Formula, Symmetry, Case, Functional, Remark, Result, experiment
K2TeOF4, "Cmcm, orthorhombic", under 20 GPa, HSE06@PBE, -, calculated smallest direct gap 6.013 eV, -
NbRuIrCo, "Pmmm, orthorhombic", -, LDA, -, volume 13 Å³ per atom, -
SrGaGeH, P3m1, -2% biaxial strain in the (10-10) plane, PBE, -, volume 19 Å³ per atom, -
Hf2TiWO8, Pmmm, -, r2SCAN+rVV10, -, density of states within about 0.4 eV of the Fermi level 0.352 states/eV per atom; largest spin moment on one atom 0.000 μB, -
SrPbSnTiO6, "I-4, tetragonal", -, PBE, -, hole mass (harmonic mean over directions) 1.309 m_e, -
Rb2MnHgF6, "I4/mmm, tetragonal", -, PBE+U, -, magnetic moment 0.0 μB per atom, -
SrPbTi2O6, "I4mm, tetragonal", -, rev-vdW-DF2, -, electron effective mass 0.66 electron masses, -
In3GaN4, Pm, -, PBE, -, volume 15 Å³ per atom, -
Au5Bi, "R32, rhombohedral", -, PBE, -, volume 20 Å³ per atom, -
WGeSi2O8, C2/m, -, PBEsol, -, volume 9 Å³ per atom, -
GeSi3, Cm, "+1% uniaxial strain along [100], other dimensions held", GFN1-xTB (tight binding), -, "hole mass (harmonic mean over directions) 0.256 m_e; energy relative to the unstrained cell 1.025 meV/atom; uniaxial stress, positive in tension 1.425 GPa", -
CuInO2, P4mm, -, PBEsol, -, density of states within about 0.2 eV of the Fermi level 0.302 states/eV per atom; mean Fermi velocity 5.528 10⁵ m/s, -
Pb4S3Se, "R-3m, rhombohedral", -0.8% strain applied along the [0001] axis, PET-MAD-S 1.6 (machine-learned potential), without LO-TO splitting, highest zone-center phonon 237 cm⁻¹, -
Ge2SSe, "P21/m, monoclinic", +1.5% strain applied along the [010] axis, HSE06@PBE, "doubtful: the step to a band edge, which was taken from another method's bands, may not hold here", calculated band gap 1.4 eV, "unstrained Ge2SSe (alloy, Pnma): band gap = 1.38 eV (polarised absorption and photoreflectance)"
MoMnP2Br2, "P-6m2, hexagonal", constrained to the MoReP2Br2 lattice, LDA, -, magnetic moment 0.0 μB per atom, -
Y166, "P6/mmm, hexagonal", -, optB88-vdW, -, largest spin moment on one atom 2.181 μB, "ordered moment = 2.26 μB (single crystal, for Mn, 3 K, saturation magnetization per Mn)"
La2FeCoO6, "C2/m, monoclinic", -, PBEsol, -, magnetic moment 0.4 μB per atom, -
MgCdZn2O4, P3m1, -, MACE-MPA-0 (machine-learned potential), -, volume 13 Å³ per atom, -
CuFePt3Ni3, P-4m2, -, PBE, -, magnetic moment 0.8 μB per atom, -
Ge2CO6, "C2, monoclinic", shear strain of +3% between the [010] and [100] directions, r2SCAN, -, electron effective mass 0.52 electron masses, -
CdZn3O4, "Cm, monoclinic", "(001) biaxial strain, ε = +3.6%", PBEsol, -, "energy relative to the unstrained cell 12.79 meV/atom; mean in-plane stress, positive in tension 4.760 GPa", -
antifluorite beryllium carbide, -, "(110) biaxial strain, ε = +2.4%", HSE06@PBE, -, calculated band gap 1.7 eV, -
LuTaO4, P-4m2, at 3 GPa, PBE0@PBE, -, calculated smallest direct gap 5.868 eV, -
Cs2InAlCl6, "Fm-3m, cubic", -, PET-OMAD-S (machine-learned potential), -, bulk modulus 25 GPa, -
antimony tritelluride, -, two-dimensional crystal, MACE-MPA-0+D3(BJ) (machine-learned potential), -, lowest optical phonon at the zone centre (negative if imaginary) 49.37 cm⁻¹, -
Nb3VO8, "Cmmm, orthorhombic", -, vdW-DF, not the ground state; doubtful: it includes the strain energy of another functional's geometry, formation energy -2.8 eV per atom, -
YScAl2O6, "I-42m, tetragonal", -, r2SCAN, -, formation energy -3.5 eV per atom, -
Zr2TiGeO8, "Cm, monoclinic", "(010) biaxial strain, ε = -2.4%", rigid-ion Morse (force field), doubtful: it relaxed to a cell whose proportions differ from the given one's by over 8%, volume 12 Å³ per atom, -
Li6AsO5Cl, F-43m, +1.5% biaxial strain in the (001) plane, SevenNet-l3i5 (machine-learned potential), -, "energy relative to the unstrained cell 1.499 meV/atom; mean in-plane stress, positive in tension 1.329 GPa", -
VSiO4, "I41md, tetragonal", -, r2SCAN, -, density 4.518 g/cm³; mean distance to the nearest neighbour 1.778 Å; lattice constant a 6.053 Å; lattice constant c 5.738 Å; mean distance from the V site to its 6 nearest neighbours 1.921 Å, -
YAH (yttrium orthoaluminate), -, -, SevenNet-l3i5 (machine-learned potential), -, formation energy -3.2 eV per atom, "YAlO3 (perovskite, Pnma): formation enthalpy = -1813.4 kJ/mol (298 K)"
Cd3S2Te, "P3m1, trigonal", -, r2SCAN, -, volume 28 Å³ per atom, -